## MgNa2S3SeZr (Pm)
DFT-PBEsol results
atomic volume: 20 A^3/atom

## β-GaSe (P63/mmc)
HSE06+D3 results
atomic volume: 25 A^3/atom
lab value: volume = 24.24 Å³/atom (diffraction)

## Sn3PtS3Se5 (P3m1)
MACE-MPA-0 (machine-learned potential) results
remark: doubtful: it includes the strain energy of another functional's geometry
formation energy: -0.3 eV atom⁻¹

## C8H9NOS (P-1), at 1.5 gigapascals
rVV10 results
a: 5.507 Å
unit-cell edge length b: 7.938 Å
unit cell dimension c: 9.132 Å
theoretical density: 1.560 g/cm³
average nearest-neighbor distance: 1.155 Å

## ordered Sn2Ge2H3Cl5 (P-1)
HSE06+D3 results
electron band mass: 1.09 m0

## ordered RbCd0.5Zn0.5F3 (Fm-3m)
DFT-PBEsol results
polycrystalline shear modulus in the Voigt-Reuss-Hill approximation: 30.08 GPa
Hill Young's modulus E_H: 79.16 GPa
elastic constant C11: 125.3 GPa
elastic constant C12: 44.88 GPa
elastic constant C44: 24.74 GPa

## Na3CrH6 (C2/m), -0.5% biaxial strain in the (001) plane
hybrid DFT (HSE06) results
atomic volume: 11 A^3/atom

## K2PdSe2 (Immm)
DFT-PBEsol results
formation energy: -0.9 eV atom⁻¹

## ordered Mg0.5Hg0.5Te (Pmn21)
rev-vdW-DF2 results
remark: doubtful: it includes the strain energy of another functional's geometry
formation energy: -0.5 eV atom⁻¹

## rhombohedral GeTe, under +3% shear between [1-100] and [11-20]
HSE12 results
calculated energy gap: 0.6 eV
lab value: unstrained GeTe (distorted rock salt, R3m): band gap = 0.6 eV

## Y3CuAg2Mg3 (P-62m)
PET-MAD-S 1.6 (machine-learned potential) results
elastic constant C44: 37.15 GPa
Poisson's ratio (Hill): 0.357
polycrystalline longitudinal sound velocity: 3.959 km s⁻¹
speed of sound (shear waves, polycrystal): 1.867 km s⁻¹
Debye temperature (elastic): 220.2 K

## In2ScZn (P4/mmm)
vdW-DF results
average DOS within approximately ±0.2 eV of the Fermi level: 0.347 states/eV per atom
average electron speed at the Fermi level: 7.379 10⁵ m/s